Simulation summary

## orthorhombic SnS [#62]
r²SCAN with independent particles and vdW-DF3-opt2's gap results
electronic permittivity by independent particles: 15.04
spread of the onset of absorption between polarisations: 0.29 eV
measured: electronic permittivity = 19 (single crystal, along b, 300 K, oscillator fit to polarised far-infrared reflectivity)

## aluminum titanium tantalum oxide AlTiTaO6 [#113]
r²SCAN with independent particles and G0W0's gap results
electronic permittivity by independent particles: 4.47
Abbe number: 30.5
spread of the onset of absorption between polarisations: 0.06 eV
absorption coefficient at 285 nm: 0.01 per μm

## rubidium selenide Rb2Se2 [#189]
an independent-particle absorption spectrum (r²SCAN+rVV10, shifted to HSE06's gap) results
electronic permittivity by independent particles: 3.53
long-wave birefringence by independent particles: 0.323
long-wave refractive index by independent particles: 1.88
calculated height of the onset of absorption above the band gap: 2.04 eV

## cesium mercury scandium selenide CsHgScSe3 [#63], gap: own, wavelength: 2000, thickness: 500
r²SCAN+rVV10 with independent particles and r²SCAN+rVV10's gap results
electronic permittivity by independent particles: 7.15

## Ge1 Te2 [#122]
r²SCAN+rVV10 with independent particles and r²SCAN+rVV10's gap results
electronic permittivity by independent particles: 12.03
spread of the onset of absorption between polarisations: 0.01 eV

## Tl2BiF5 [Amm2], gap: HSE06, wavelength: 589, thickness: 500
r²SCAN+rVV10 with independent particles and HSE06's gap results
electronic permittivity by independent particles: 3.67

## pyrite-type CdO2
r²SCAN with independent particles and HSE06's gap results
electronic permittivity by independent particles: 3.60
Abbe number: 22.0
spread of the onset of absorption between polarisations: 0.00 eV
limiting solar efficiency of a film 500 nm thick: 2.5 %
absorption coefficient at 589 nm: 0.00 per μm

## thallium lanthanum selenide TlLaSe4 [#85], gap: HSE06, wavelength: 589, thickness: 500
r²SCAN with independent particles and HSE06's gap results
electronic permittivity by independent particles: 8.01

## potassium titanium selenide K4TiSe4 [#62]
r²SCAN+rVV10 with independent particles and HSE06's gap results
electronic permittivity by independent particles: 4.15
Abbe number: 8.8
spread of the onset of absorption between polarisations: 0.03 eV
limiting solar efficiency of a film 500 nm thick: 2.4 %
absorption coefficient at 589 nm: 0.00 per μm

## As2 Ge1 Mg1 [#122]
r²SCAN with independent particles and r²SCAN's gap results
electronic permittivity by independent particles: 10.55
spread of the onset of absorption between polarisations: 0.22 eV

## Li3AuS2 [Ibam], gap: HSE06, wavelength: 589, thickness: 500
r²SCAN+rVV10 with independent particles and HSE06's gap results
electronic permittivity by independent particles: 5.39

## NbS2I2 [C2/m]
an independent-particle absorption spectrum (r²SCAN+D3, shifted to HSE06's gap) results
electronic permittivity by independent particles: 6.49
spread of the onset of absorption between polarisations: 0.37 eV
calculated height of the onset of absorption above the band gap: 0.44 eV